Simulation summary

formula	symmetry	case	theory	average volume per atom [Å3/atom]	lab value
La2Sc3P4As	Imm2	-	HSE06 hybrid DFT	22.7	-
Cu2ZrHf	P4mm, No. 99	-	HSE06 hybrid DFT	17.3	-
NaLiMgSe2	P3m1	-	PET-MAD-S 1.6 (machine-learned potential)	22.3	-
LuSF	P4/nmm, No. 129	-	PET-OMat-S (machine-learned potential)	15.3	LuSF (R-3m): volume = 18.72 Å³/atom (diffraction)
Sn8AuAg	C222, No. 21	-	DFT (PBEsol)	24.9	-
RbAgO2	C2/c	-	r2SCAN meta-GGA	21.9	-
CdMgS2	Pc, No. 7	-	optPBE-vdW	23.6	-
Al2B3N5	Imm2, No. 44	-1% biaxial strain parallel to (001)	TM	7.5	-
Ti2GeSi3	C2, No. 5	-	DFT (PBEsol)	14.2	-
SnHfZn2Mg2O8	C2/m, No. 12	-	HSE06 hybrid DFT	11.6	-
GaInPAs	R3m, No. 160	-3% biaxial strain parallel to (0001)	r2SCAN meta-GGA	23.2	-
beta-beryllium oxide	-	-	PET-MAD-S 1.6 (machine-learned potential)	7.1	volume = 6.97 Å³/atom (diffraction)
SnHg2CdTe4	I-4, No. 82	-	vdW-DF-cx	37.5	-
Pt2HfSe5Te	P3m1, No. 156	-1.6% biaxial strain parallel to (0001)	vdW-DF3-opt2	22.9	-
AuKCl2	C2/m, No. 12	-	MS-B86bl	43.3	-
GaCoMn2	F-43m, No. 216	+3.6% biaxial strain parallel to (001)	rSCAN	12.9	-
KFrBr2	R-3m, No. 166	-	PET-MAD-S 1.6 (machine-learned potential)	43.8	-
AuNi2	Fd-3m, No. 227	-	HSE06 hybrid DFT	12.7	-
LiH2PO3S	Cm, No. 8	-	HSE06 hybrid DFT	12.4	-
SnGe6Si	P3m1	-	GFN1-xTB (tight binding)	24.9	-
aluminum monoxycarbide (Al2CO)	R-3m, No. 166	-	r2SCAN meta-GGA	9.9	-
BaAuSi	P63/mmc	-	DFT (PBEsol)	26.3	-
LaLiOS	P4/nmm, No. 129	-	AM05	17.2	-
IrRh3	Pm-3m, No. 221	-	HSE06 hybrid DFT	13.6	-